First-principles data

Ti2FeCu in P4/mmm was studied in r2SCAN-L, where its formation enthalpy equals -0.18 eV per atom. Within HSE06, KInO2 in R-3m is found to have a formation enthalpy of -1.34 eV per atom. ordered K0.5Na0.5CuTe0.5Se0.5 in P-3m1 was studied in r2SCAN, where its formation enthalpy equals -0.70 eV per atom. Co3Si in Pm-3m was studied in PBEsol, where its formation enthalpy equals -0.33 eV per atom. ordered GaSb0.5P0.5As in P3m1 was studied in LDA (remark: doubtful: it includes the strain energy of another functional's geometry), where its formation enthalpy equals -0.08 eV per atom. IrGa2 in Fm-3m was studied in OFR2, where its formation enthalpy equals -0.40 eV per atom. ordered CdSn0.5Ge0.5PAs in C2 was studied in PET-OMat-S (machine-learned potential), where its formation enthalpy equals -0.10 eV per atom. Within MACE-MPA-0+D3(BJ) (machine-learned potential), Sc2AsPO6 in R3m is found to have a formation enthalpy of -2.63 eV per atom. ordered Pt3In0.5Al0.5 in P4/mmm was studied in HSE06, where its formation enthalpy equals -0.68 eV per atom. IrCo6Pt5 in Cmmm was studied in HSE06 (remark: doubtful: it includes the strain energy of another functional's geometry), where its formation enthalpy equals -0.36 eV per atom. RaSr2Hg6As6 in P-31m was studied in MS0, where its formation enthalpy equals -0.50 eV per atom. Cd3MnTe4 in R3m (ferromagnetic order) was studied in HSE06 (remark: doubtful: it includes the strain energy of another functional's geometry), where its formation enthalpy equals -0.62 eV per atom. Pb3Se2Te in P31m was studied in PBEsol, where its formation enthalpy equals -0.33 eV per atom. Within r2SCAN+rVV10, Hf2SiPTe2 in P-4m2 is found to have a formation enthalpy of -0.91 eV per atom. Within LDA, RbHgCO3F in P-6m2 (remark: doubtful: it includes the strain energy of another functional's geometry) is found to have a formation enthalpy of -1.62 eV per atom. Within PBEsol, AuSn4 in I4_1/a is found to have a formation enthalpy of -0.09 eV per atom. Measurements on AuSn4 (Aea2) find a formation enthalpy of -39.5 kJ/mol (by solution calorimetry).